Simulation summary

Calculations on WTa2CN2 in #6 (ε_[001] = +2.4%, uniaxial) with DFT (PBEsol) yield a calculated E_gap of 0.00 eV.
With DFT (PBEsol), we obtain for Sn3PtS8 (tin platinum sulfide) in #166 ((0001) in-plane biaxial strain of +1.6%, no out-of-plane cell relaxation) a calculated E_gap of 0.93 eV.
With GW (G₀W₀@PBE), we obtain for ordered W0.5Mo0.5S1.5Se0.5 in #156 ((0001) biaxial strain, ε = +3%) a calculated E_gap of 0.96 eV.
With optB88-vdW, we obtain for TaWMo2Se8 (tantalum tungsten molybdenum selenide) in #156 ((0001) biaxial strain, ε = +2%) a calculated E_gap of 0.00 eV.
With DFT (PBEsol), we obtain for PbNbCSn in #156 (in the unit cell of PbTiCSn) a calculated E_gap of 0.00 eV.
Calculations on a sheet of W2Se3Te (+3% uniaxial strain in its plane, at right angles to a shortest lattice vector) with HSE06@PBE yield a calculated E_gap of 1.92 eV.
With DFT-LDA, we obtain for InB7N8 in #38 a calculated E_gap of 0.92 eV.
With PW91, we obtain for MgGeN2 in #156 a calculated E_gap of 0.00 eV. Experimentally, MgGeN2 (Pna21) has a band gap of 4.28 eV (film, optical transmittance).